Calculated properties

When ZnSe (zinc(II) selenide) is calculated with rSCAN, the atomic volume is 23 A^3/atom. Experiment gives it a volume of 22.76 Å³/atom (diffraction).
When BrFRb$_{2}$ in P4/mmm, No. 123 is calculated with DFT-PBE (remark: doubtful: the cell and its end members may not have kept one structure), the E$_{mix}$ (ref. RbF and RbBr, both Fm-3m) is 138.1 meV per atom.
We ran DFT-r2SCAN on Nb (niobium metal) (at 4 gigapascals) and found that its density of electronic states g(E) within roughly 0.2 eV on either side of the Fermi level is 1.447 states/eV per atom and its ⟨v$_{F}$⟩ is 5.889 10⁵ m/s.
We ran DFT-PBE on frankdicksonite (barium fluoride) (at 10 gigapascals) (remark: doubtful) and found that its direction-averaged hole mass m$_{h}$ (harmonic mean) is 3.364 m₀.
When P$_{2}$Rh$_{2}$Sr in I4/mmm, No. 139 is calculated with DFT-PBEsol, the density of electronic states g(E) within roughly 0.2 eV on either side of the Fermi level is 0.555 states/eV per atom, the polarization-averaged intraband plasma energy is 4.356 eV, the Drude ħω_p (ab-plane component) is 4.333 eV, the Drude plasma energy ħω_p along the c axis is 4.401 eV, the orientation-averaged ρλ product is 13.92 10⁻¹⁶ Ω m² and the bulk resistivity × MFP, basal plane is 13.43 10⁻¹⁶ Ω m².
We ran PET-OMat-S (machine-learned potential) on MoNTa in P3m1, No. 156 (remark: without LO-TO splitting) and found that its highest-frequency Γ mode without LO–TO splitting is 476 cm⁻¹.
When antifluorite rubidium selenide (under biaxial strain of -2.25% in the (001) plane) is calculated with WC, the atomic volume is 41 A^3/atom. In the lab, unstrained Rb2Se (Fm-3m) shows a volume of 42.97 Å³/atom (diffraction).
When HfTaC2 in P-3m1 is calculated with SevenNet-l3i5 (machine-learned potential) (remark: without LO-TO splitting), the highest-frequency Γ mode without LO–TO splitting is 653 cm⁻¹.
We ran DFT-r2SCAN on Ag (elemental silver) and found that its atomic volume is 17 A^3/atom. Experiment gives Ag (Fm-3m) a volume of 16.87 Å³/atom (diffraction).
When GaN (gallium(III) nitride) (+1.6% equibiaxial strain in (11-20), other strain components zero) is calculated with DFT-PBEsol (remark: doubtful), the average in-plane normal stress (+ tensile, − compressive) is 6.641 GPa.
We ran PET-OMAD-S (machine-learned potential) on chalcopyrite-type N$_{2}$NaP (under biaxial strain of +4.5% in the (001) plane) and found that its atomic volume is 11 A^3/atom. In experiments on unstrained N2NaP (I-42d), the volume is 10.78 Å³/atom (diffraction).
When CuPt in I4$_{1}$/amd, No. 141 is calculated with DFT-PBEsol (remark: doubtful), the Drude plasma energy ħω_p along the c axis is 4.610 eV.
We ran DFT-PBEsol on KO in P63/mmc and found that its conduction-band effective mass is 1.01 m₀.
When beta-AgLi in Pm-3m, No. 221 is calculated with PBE+D3, the calculated band gap E$_{g}$ is 0.0 eV.
We ran PET-OMAD-S (machine-learned potential) on Ruddlesden-Popper Ba2SnO4 in I4/mmm and found that its elastic constant C$_{44}$ is 39.55 GPa, its Poisson's ratio (Voigt–Reuss–Hill average) is 0.286, its longitudinal sound velocity v$_{l}$ (polycrystalline) is 5.099 km s⁻¹, its polycrystalline shear wave velocity is 2.793 km s⁻¹ and its elastic-constant Debye temperature T$_{D}$ is 365.8 K.
When InGa3P4 in P-4m2 is calculated with DFT-PBEsol (remark: doubtful), the conduction-band effective mass is 0.10 m₀.